Calculated properties

Ba2HfF8 (Pnma) | hybrid DFT (HSE06) | E<sub>form</sub> -4.07 eV/atom
AsMn (P6/mmm, #191) | DFT (r2SCAN) | E<sub>form</sub> -0.17 eV/atom [lab value: AsMn (P63/mmc): formation enthalpy -56.91 kJ/mol (powder)]